Calculated properties

1. InAl2N3 (Cmc21): r²SCAN static dielectric constant 9.7
2. CaGeN2 (I-42d): r2SCANh magnetic moment 0.00 μB/atom
3. SmZnGe (P63/mmc): r²SCAN formation energy -0.81 eV/atom
4. La2SiO5 (lanthanum oxyorthosilicate) (C2/c): r2SCAN+rVV10 shear modulus 46 GPa, Young's modulus 115 GPa
5. Zn3InGaO6 (R3m): r2SCAN, harmonic root-mean-square displacement of In along one axis at 298 K by r2SCAN 0.0682 Å
6. ordered In0.5Ga1.5O3 (Cm): r²SCAN volume 11.7 Å³/atom
7. NiAs-type titanium monosulfide: r2SCAN+rVV10 volume 14.7 Å³/atom [measured: volume = 15.18 Å³/atom (diffraction)]
8. Ba2RhCu (P63/mmc), (0001) facet: r2SCAN+rVV10 surface energy 0.31 J/m2